First-principles data

## SiO$_{2}$ (I4$_{1}$/amd, tetragonal), [100] axis strained uniaxially by -2.4%
RPBE results
calculated smallest direct gap: 6.156 eV
experiment: unstrained SiO2 (P42/mnm): optical gap 8.75 eV (single crystal, 290 K, optical absorption threshold)

## vacancy-ordered double perovskite Rb$_{2}$SnBr$_{6}$ (Fm$\bar{3}$m, cubic), pressurized to 4 GPa
DFT-PBEsol results
calculated smallest direct gap: 0.656 eV

## BaPbZr$_{2}$O$_{6}$ (P4/mmm, tetragonal), [001] axis strained uniaxially by -0.8%
HSE06@PBE results
calculated smallest direct gap: 4.926 eV

## NaNbO$_{2}$S (P4/mmm, tetragonal), pressurized to 15 GPa
DFT (LDA) results
calculated smallest direct gap: 0.820 eV